{"compound": "MgZnO2", "space_group": "Pmmn", "method": "DFT-HSE06", "theoretical minimum vertical band gap [eV]": 4.748, "experiment": "MgZnO2 (alloy, P63mc): band gap = 4.5 eV (film)"}